GaBrI2 (C2/m), at 4.5 GPa; PET-OMAD-S+D3(BJ) (machine-learned potential); average volume per atom: 28.8 A^3/atom
ordered BaMg₀.₇₅Zn₀.₂₅Ge (I4̄2m); SevenNet-l3i5 (machine-learned potential); average volume per atom: 29.3 A^3/atom
Hf₃Se₂ (I4/mmm), [110] axis strained uniaxially by +1%; r2SCAN+D3(BJ); average volume per atom: 21.1 A^3/atom
MgLaAg₂ (Fm3̄m); r2SCAN meta-GGA; average volume per atom: 23.6 A^3/atom
K₄HClBr₂ (P2/m), (001) in-plane biaxial strain of +1.5%; PBEsol+D3; average volume per atom: 30.9 A^3/atom
Ta₂Se (P4/nmm); DFT-LDA; average volume per atom: 18.0 A^3/atom; vs measured: volume 18.67 Å³/atom (diffraction)
Ni₂PdSn (P4/mmm); DFT-LDA; average volume per atom: 13.2 A^3/atom
Ba₂Sr₂SbBr₅ (Immm); DFT (PBEsol) (remark: doubtful: two programs disagree under PBEsol); average volume per atom: 37.3 A^3/atom
NaLi₃TiS₄ (P4̄3m); r2SCAN meta-GGA; average volume per atom: 22.8 A^3/atom
Ru3Co2Al5 (P4/mmm); DFT (PBEsol); average volume per atom: 12.5 A^3/atom
Zr₂InAs (R3m); DFT-LDA; average volume per atom: 21.4 A^3/atom
ordered In₀.₅Ga₀.₅S (I4/mcm); DFT (PBEsol); average volume per atom: 22.3 A^3/atom
Au₂SnCuIn₂ (P4̄m2); r2SCAN+SOC; average volume per atom: 21.9 A^3/atom
NaSbSe₂ (R3̄m); DFT (PBEsol); average volume per atom: 25.3 A^3/atom
MgRuO₄Cl (C2/m); r2SCAN meta-GGA; average volume per atom: 17.3 A^3/atom
wurtzite beryllium oxide, [0001] axis strained uniaxially by -1.5%; Tersoff (force field); average volume per atom: 7.3 A^3/atom; vs measured: unstrained BeO (P63mc): volume 6.90 Å³/atom (diffraction)
ordered ZnS₀.₂₅Se₀.₅Te₀.₂₅ (R3m); PET-OMAD-S (machine-learned potential); average volume per atom: 18.7 A^3/atom
PbMgSeTe (R3m); DFT (PBEsol); average volume per atom: 26.9 A^3/atom
MgSnO₂ (I4mm); r2SCAN meta-GGA; average volume per atom: 17.0 A^3/atom
HfNbSiN (R3m); HSE12; average volume per atom: 14.3 A^3/atom
orthorhombic Sb2Se3 (Pnma); HSE06+D3; average volume per atom: 27.6 A^3/atom; vs measured: volume 26.92 Å³/atom (diffraction)
Sc2TiIn3 (P4/mmm); MACE-MPA-0 (machine-learned potential); average volume per atom: 21.3 A^3/atom
CaBi₂HfO₆ (R3), (0001) in-plane biaxial strain of -1.2%; r2SCAN meta-GGA; average volume per atom: 14.8 A^3/atom
Sc₂Co₄BCSi₂ (Amm2); r2SCAN meta-GGA; average volume per atom: 11.3 A^3/atom
Y₃Pd₂Zn (P4/mmm); r2SCAN meta-GGA; average volume per atom: 21.8 A^3/atom
dicalcium cuprate (Immm); HSE06 hybrid DFT; average volume per atom: 12.5 A^3/atom; vs measured: volume 12.56 Å³/atom (diffraction)
LuCuO₂ (R3̄m), (101̄0) in-plane biaxial strain of +1%; DFT (PBEsol); average volume per atom: 14.5 A^3/atom
Ca₃TaN₃ (Cmcm); DFT (PBEsol); average volume per atom: 16.7 A^3/atom
Cs2SrSn2Se4 (C2/m); r2SCAN meta-GGA; average volume per atom: 35.5 A^3/atom
Mo4Ru3Al (P4/mmm); SCAN+rVV10; average volume per atom: 14.5 A^3/atom
Na4SeS (P4/mmm), 1 + 1 superlattice; DFT (PBEsol); average volume per atom: 24.3 A^3/atom
SrHfCu₄Al₂ (P6̄m2); DFT (PBEsol); average volume per atom: 17.3 A^3/atom